PET-OMat-S (machine-learned potential) predicts that rhombohedral RuNi₃Cu₃Al (No. 160) has a formation enthalpy of -0.01 eV per atom.
DFT-PBEsol gives rhombohedral InGaMgSe₄ (No. 160) a formation enthalpy of -0.65 eV per atom.
DFT-r2SCAN gives SnBiTe3 (P-31m) (remark: doubtful: it includes the strain energy of another functional's geometry) a formation enthalpy of -0.21 eV per atom.
When USb (Fm-3m) is measured, the formation enthalpy is -138.1 kJ/mol (298.15 K, National Bureau of Standards selected thermochemical value). PET-OMat-S (machine-learned potential) predicts that USb (P63/mmc) (started as NiAs type) has a formation enthalpy of -0.08 eV per atom.
HSE06+D3(BJ) predicts that trigonal HfSnS₂Te₂ (No. 164) (remark: doubtful: it includes the strain energy of another functional's geometry) has a formation enthalpy of -0.75 eV per atom.
DFT-r2SCAN predicts that KTlInF7 (Immm) (Imm2 order with 100% unlike pairs) has a formation enthalpy of -2.58 eV per atom.
DFT-HSE06 predicts that cubic Ti₆ZnGa (No. 200) (remark: doubtful: it includes the strain energy of another functional's geometry) has a formation enthalpy of -0.18 eV per atom.
AM05 predicts that Ru3CuAl4 (Pmmm) has a formation enthalpy of -0.61 eV per atom.